InSiTe3 in R-3
functional: HSE06+D3
calculated least direct gap: 1.28 eV
density: 6.03 g/cm³

ThZrO4 in Fd-3m
functional: HSE06
calculated least direct gap: 5.06 eV

PdSeS in P21
functional: HSE06
calculated least direct gap: 1.63 eV
expt.: PdSeS (alloy, Pbca): band gap 0.65 eV

Ag3TiCl6 in P-31c
functional: r2SCAN
calculated least direct gap: 0.72 eV